DFT results

| Compound | Symmetry | System | Functional | Remark | VBM depth below vacuum [eV] | experimental value |
|---|---|---|---|---|---|---|
| (110) 3C-silicon carbide surface | F4̄3m | H-terminated 6.2 Å slab | PBEsol | - | 5.1 | - |
| (112̄0) Cd₅S₃SeTe surface | R3m | 6.4 Å slab | PBE+D3(BJ) | - | 5.6 | - |
| α-SnSe | Pnma | sheet, 4 layers | r2SCAN+rVV10 | - | 4.6 | SnSe (orthorhombic (GeS-type, Pnma)): ionisation energy = 4.92 eV ((100) face, XPS secondary cut-off) |
| silver indium telluride (AgInTe₂) | R3m | (112̄0) surface plane, 8.8 Å slab | revPBE | - | 4.3 | - |
| orthorhombic germanium monoselenide | - | nanosheet, 4 layers thick | rSCAN | - | 4.9 | GeSe (orthorhombic layered, Pnma): ionisation energy = 5.48 eV (XPS) |
| (010) Li₄AlTaO₆ surface | Amm2 | 15.5 Å slab | HSE06@PBE | - | 6.4 | - |
| (112̄0) 2H-aluminum nitride surface | - | 7.8 Å slab | vdW-DF-C09 | - | 5.8 | AlN (P63mc): ionisation energy = 9.5 eV (air-exposed epitaxial film, unchanged after sputter and anneal, synchrotron ARUPS) |
| BaAgO₂ | - | film, in (001) orientation,, ~9 Å thick, indexed on the ordered crystal's axes, outermost Ba replaced by Mg | PBE | - | 5.1 | - |
| (112̄0) InGaN₂ surface | P3m1 | 10.1 Å slab | HSE06@PBE | - | 6.1 | - |
| (112̄0) Al₂PAs surface | R3m | 4.0 Å slab | HSE06@PBE | - | 6.3 | - |
| ZrAsBr | P3m1 | nanosheet, 5 layers thick | PBE+D3(BJ) | doubtful | 6.0 | - |
| (0001) β-silicon nitride surface | - | 4.4 Å slab | r2SCAN+D3(BJ) | - | 6.0 | - |
| Bi₂Sb₂Te₃Se₃ | - | nanosheet | HSE06 | - | 5.6 | - |
| (101̄1) hexagonal-diamond germanium surface | - | H-terminated 10.9 Å slab | LDA | - | 4.1 | - |
| alpha-vanadium(V) oxide | Pmmn | nanosheet, 1-layer | PBE+D3(BJ) | - | 8.8 | - |
| (112̄0) Ba₂Li₂CS surface | P6̄m2 | 8.3 Å slab | MS2 | - | 2.3 | - |
| antifluorite K2PtCl6 | Fm-3m | (110) surface, 13.7 Å film | PBEsol | - | 6.9 | - |
| Ge₄SSe₃ | Pmc2₁ | nanosheet, 2 layers thick | LDA | doubtful | 4.6 | - |
| (112̄0) Ga₂AlN₃ surface | P3m1 | 6.3 Å slab | LDA | - | 6.1 | - |
| (311) diamond cubic tin surface | - | H-terminated 11.8 Å slab | PBEsol | - | 4.7 | - |
| (100) beta-gallium(III) oxide surface | C2/m | 17.9 Å slab | PBEsol+D3 | - | 7.0 | - |
| SrPSe₃ | - | nanosheet | MS2 | - | 6.1 | - |
| indium(I) iodide (InI) | Cmcm | (001) surface plane, 11.7 Å slab | revTPSS | - | 5.3 | - |
| Janus SnSSe | P3m1 | nanosheet, 3 layers thick | PBEsol+D3 | doubtful | 6.3 | - |
| (001) monoclinic GaAlO₃ surface | C2/m | 11.1 Å slab | PBE | - | 6.8 | - |
| (112̄0) NaInSe₂ surface | R3̄m | 7.9 Å slab | PBEsol | - | 5.5 | - |
| ilmenite sodium bismuthate(V) | R3̄ | (112̄0) surface plane, 11.2 Å slab | HSE06 | - | 8.2 | - |
| (100) Sc₄InN₅ surface | C2/m | 18.4 Å slab | HSE06+D3(BJ) | - | 3.6 | - |
| LuN | Fm-3m | (001) surface, 11.9 Å film | HSE06+D3(BJ) | - | 3.9 | - |
| AgBiOCl₂ | Cmcm | nanosheet, 2 layers thick | r2SCAN+D3(BJ) | doubtful: the cells may differ in a second way, such as a distortion that only some of them made, so their differences needn't come from the stated change | 5.3 | - |
| Sb2Te3 | Pnma | sheet, 2 layers | r2SCAN+D4 | - | 4.7 | - |
| Cd₂In₂O₅ | P3̄m1 | nanosheet, 2 layers thick | PBE+D4 | - | 7.9 | - |